At the PBEsol level, the La-Pd-Pb compound LaPdPb (P-6m2, hexagonal) shows a mean atomic volume of 24.9 Å³ per atom. At the rev-vdW-DF2 level, O (P42/mnm) (at 4 GPa) shows a mean atomic volume of 13.1 Å³ per atom. At the BEEF-vdW level, TiV5 (Cmmm) shows a mean atomic volume of 14.1 Å³ per atom. According to PBEsol, Ca₂ZrSnS₆ (calcium zirconium tin sulfide) (P2₁/c, monoclinic) (+0.8% isotropic strain within the (001) plane) has a mean atomic volume of 21.9 Å³ per atom. At the r2SCAN level, Ba₄Pd₄Li₃CuZn₄ (R3m, rhombohedral) shows a mean atomic volume of 24.0 Å³ per atom. According to r2SCAN, Ba2HfSnS6 (Pmn21) has a mean atomic volume of 25.8 Å³ per atom. At the HSE03 level, the Co-Pd-Al compound Co₂PdAl₄ (Imm2, orthorhombic) shows a mean atomic volume of 13.2 Å³ per atom. Experiment gives GeS2 (I-42d) a volume of 22.88 Å³/atom (diffraction). At the rVV10 level, GeS2 (P42/nmc) shows a mean atomic volume of 22.7 Å³ per atom. At the MS-PBEl level, BaSr2CdTe4 (P2/m) shows a mean atomic volume of 38.3 Å³ per atom. At the r2SCAN level, Mg2ZrCrN4 (P2/m) shows a mean atomic volume of 10.4 Å³ per atom. According to r2SCAN, the Rh-Cu-Al compound Rh₂Cu₄Al₉ (P-3m1, trigonal) has a mean atomic volume of 14.9 Å³ per atom. At the r2SCAN level, ScCoSiC (Pmc21) shows a mean atomic volume of 13.6 Å³ per atom.